Computed values

HSE06 hybrid DFT run on orthorhombic La2Zn2O5 in #62 finished: computed bandgap = 3.40 eV
r²SCAN+rVV10 run on orthorhombic K2ZnSe2 in #72 finished: computed bandgap = 2.80 eV; vs measured: band gap 3.4 eV (powder, diffuse reflectance)
TASK run on rhombohedral CsBaBr3 in #161 finished: computed bandgap = 7.42 eV
r²SCAN+U+rVV10 run on orthorhombic Cu2CoTeO6 in #24 finished: computed bandgap = 1.29 eV
HSEsol run on HgCdTe2 in R3m finished: computed bandgap = 0.54 eV
G0W0 with spin-orbit coupling run on β-HfMo2O8 in #15 finished: computed bandgap = 4.82 eV
r2SCAN meta-GGA run on CaBeP in P63/mmc finished: computed bandgap = 0.00 eV
G0W0 with spin-orbit coupling run on Cs2Te2 in Pbam finished: computed bandgap = 2.49 eV
HSE06 hybrid DFT run on ZnBe3Te4 in P-43m finished: computed bandgap = 2.64 eV
r2SCAN meta-GGA run on rhombohedral CaPbTe2 in #166 finished: computed bandgap = 1.90 eV
DD-RSH-CAM with spin-orbit coupling run on tetragonal Mg2HgZn2Se5 in #119 finished: computed bandgap = 2.43 eV
r2SCAN meta-GGA run on orthorhombic Ti4ZnO2 in #63 finished: computed bandgap = 0.00 eV
r2SCAN meta-GGA run on tetragonal Pd8Au2Ge in #123 finished: computed bandgap = 0.00 eV
HSE06 hybrid DFT run on hexagonal SrBe3O4 in #190 finished: computed bandgap = 5.73 eV
HSEsol run on In2SnTe in I-42d finished: computed bandgap = 0.36 eV
DD-r²SCANH run on cubic Mg6SiO8 in #225 finished: computed bandgap = 8.95 eV
r2SCAN meta-GGA run on Ti4CN2 in Cmcm finished: computed bandgap = 0.00 eV
DD-r²SCANH with spin-orbit coupling run on chalcopyrite-type ZnSnP2 finished: computed bandgap = 1.70 eV; vs measured: band gap 1.66 eV
r²SCAN+rVV10 run on tetragonal Ni7SbAs2 in #139 finished: computed bandgap = 0.00 eV
HSE06 hybrid DFT run on orthorhombic RbTbZnTe3 in #63 (remark: 4f levels left out) finished: computed bandgap = 2.04 eV
PBE0 run on monoclinic Na2Er(CO3)(PO4) in #11 (remark: 4f levels left out) finished: computed bandgap = 7.15 eV
DD-r²SCANH with spin-orbit coupling run on rhombohedral AlGeTe in #166 finished: computed bandgap = 1.35 eV
HSE06 hybrid DFT run on orthorhombic CdInAsS in #31 finished: computed bandgap = 0.85 eV
HSE06 hybrid DFT run on cubic Sr3CdO4 in #221 finished: computed bandgap = 1.89 eV